Within PBE+D4, zincblende gallium(III) arsenide (space group F-43m, cubic) is found to have a cell volume per atom of 23 Å³ per atom. In experiments on it, the volume is 22.59 Å³/atom (diffraction). Within DFT-LDA, ScP (space group F-43m) is found to have a cell volume per atom of 25 Å³ per atom. When ScP (Fm-3m) is measured, the volume is 18.74 Å³/atom (diffraction). Within DFT-LDA, NiFe2 (space group Fm-3m) is found to have a cell volume per atom of 13 Å³ per atom. tetragonal ordered CdSe0.5S0.5 (space group P-4m2, tetragonal) (-1% uniaxial strain along [100]) was studied in GGA-PBEsol, where its cell volume per atom equals 26 Å³ per atom. Within GGA-PBEsol, orthorhombic CuI2Li (space group Pmn2_1, orthorhombic) is found to have a cell volume per atom of 29 Å³ per atom. monoclinic ordered CsO3Br0.5Cl0.5 (space group Cm, monoclinic) was studied in GGA-PBEsol, where its cell volume per atom equals 19 Å³ per atom. Within MACE-MPA-0 (machine-learned potential), WC-type chromium monocarbide (-3% biaxial strain in the (0001) plane) is found to have a cell volume per atom of 8 Å³ per atom. Within PBE+U, GdFe4Sb12 (space group Im-3) is found to have a cell volume per atom of 23 Å³ per atom. trigonal GaIn2P3 (space group P3m1, trigonal) was studied in r²SCAN, where its cell volume per atom equals 24 Å³ per atom. Within PET-MAD-S 1.6 (machine-learned potential), CoPd3GeSi3 (space group Pm) (at 8 GPa) is found to have a cell volume per atom of 14 Å³ per atom. Within MACE-MPA-0 (machine-learned potential), tetragonal AlLa2O6Sc (space group I4/m, tetragonal) (+0.8% biaxial strain in the (001) plane) is found to have a cell volume per atom of 12 Å³ per atom. hexagonal CuTi (space group P-6m2, hexagonal) was studied in GGA-PBEsol, where its cell volume per atom equals 14 Å³ per atom. When CuTi (P4/mmm) is measured, the volume is 14.08 Å³/atom (diffraction). Within rVV10, hexagonal Ge2Bi2Te5 (space group P-3m1) is found to have a cell volume per atom of 33 Å³ per atom. Pb4SnSe5 (space group R-3m) (-0.5% biaxial strain in the (0001) plane) was studied in PET-OMAD-S (machine-learned potential), where its cell volume per atom equals 28 Å³ per atom. Within MACE-MPA-0 (machine-learned potential), monoclinic ordered Hf0.5Ti0.5O2 (space group P2/c, monoclinic) (-1% uniaxial strain along [001]) is found to have a cell volume per atom of 11 Å³ per atom. Within WC, hcp ruthenium metal (-3.6% biaxial strain in the (11-20) plane) is found to have a cell volume per atom of 13 Å³ per atom. When unstrained Ru (P63/mmc) is measured, the volume is 13.57 Å³/atom (diffraction). Within GGA-PBE, cubic OSSn (space group P2_13, cubic) is found to have a cell volume per atom of 16 Å³ per atom. Within GGA-PBEsol, tetragonal HfO6Pb2Sn (space group I4/m, tetragonal) (-1.6% biaxial strain in the (100) plane) is found to have a cell volume per atom of 13 Å³ per atom. ZrNbW2N4 (space group Pmm2) (-1% biaxial strain in the (001) plane) was studied in PET-OMat-S (machine-learned potential), where its cell volume per atom equals 11 Å³ per atom. cubic O3PbRu (space group Pm-3m, cubic) was studied in GGA-PBE, where its cell volume per atom equals 13 Å³ per atom. Within GGA-PBE, trigonal ordered W0.5Mo0.5N (space group P-3m1, trigonal) (+1% biaxial strain in the (0001) plane) is found to have a cell volume per atom of 10 Å³ per atom. Within PET-OMat-S (machine-learned potential), rhombohedral ordered KTa0.5Nb0.5O3 (space group R3m, rhombohedral) (-1.5% biaxial strain in the (0001) plane) is found to have a cell volume per atom of 13 Å³ per atom. rhombohedral ordered Mg0.75Zn0.25O (space group R-3m, rhombohedral) was studied in SevenNet-l3i5+D3(BJ) (machine-learned potential), where its cell volume per atom equals 9 Å³ per atom. hexagonal LiSnSr (space group P6_3/mmc, hexagonal) (+1.5% biaxial strain in the (0001) plane) was studied in DFT-LDA, where its cell volume per atom equals 27 Å³ per atom.